Cr3B4 [No. 71] | revTPSS | volume 7.8 Å³ per atom; vs measured: volume 8.20 Å³/atom (diffraction)
grossular (Ca3Al2Si3O12) | HSE06 | volume 10.4 Å³ per atom; vs measured: volume 10.38 Å³/atom (diffraction)
Zr2InC MAX phase | MS2 | volume 18.2 Å³ per atom
NaBH4 [P42/nmc] | HSE06+D3 | volume 8.4 Å³ per atom